| compound | symmetry | case | experiment | theory | remark | result |
|---|---|---|---|---|---|---|
| GaNbSe4 | P2/m | - | - | PBE+D3(BJ) | - | density of states within about 0.2 eV of the Fermi energy 0.343 states/eV per atom |
| LiFeSnO4 | Imma | - | - | PBE+U | - | magnetic moment per atom 0.00 μB/atom |
| Pb4S3Se | Imm2 | - | - | rev-vdW-DF2 | doubtful | electron effective mass 0.16 m_0 |
| HfW5N6 | P-6m2 | - | - | r2SCAN | - | theoretical E_gap 0.00 eV |
| Fe2SSe | - | two-dimensional crystal | - | PBE0 | doubtful: the k-mesh, or the interpolation on it, may be too coarse | vacuum work function 4.65 eV |
| ScAlN2 | P4/mmm | - | - | r2SCAN | - | lowest optical phonon frequency at Γ (imaginary shown as negative) 157.4 1/cm |
| HfTi2N3 | P-3m1 | - | - | r2SCAN | - | formation energy from the elements -1.96 eV per atom |
| CdHgSSe | Pmm2 | - | - | r²SCAN+rVV10 | - | theoretical direct band gap 0.293 eV |
| Sn2GeSi | P21/m | - | - | MACE-MPA-0 (machine-learned potential) | - | lowest optical phonon frequency at Γ (imaginary shown as negative) 38.97 1/cm |
| Li2PbSn | P4/mmm | - | - | r2SCAN | doubtful: it includes the strain energy of another functional's geometry | formation energy from the elements -0.33 eV per atom |
| NiBrI | R3m | +3% biaxial strain in the (0001) plane, other dimensions held | - | PBE | - | maximum local spin moment 1.273 Bohr magnetons |
| BaAl2ZrO6 | R32 | - | - | PBE | - | m_h* (harmonic average over directions) 1.102 m_0 |
| InTe | - | two-dimensional crystal, fixed InSe cell | - | PBE | - | ionisation energy 4.96 eV |
| KBiS2 | R-3m | - | KBiS2 (alloy, Fm-3m): band gap = 1.23 eV (diffuse reflectance) | GW (G₀W₀@PBE) | - | theoretical direct band gap 2.475 eV |
| CdZnO2 | P3m1 | at 10 GPa | - | PET-OMat-S+D3(BJ) (machine-learned potential) | - | cell volume per atom 13.2 Å³ per atom |
| CdSnO2 | P4/nmm | pressure: 1 GPa | - | HSEsol | - | theoretical direct band gap 1.903 eV |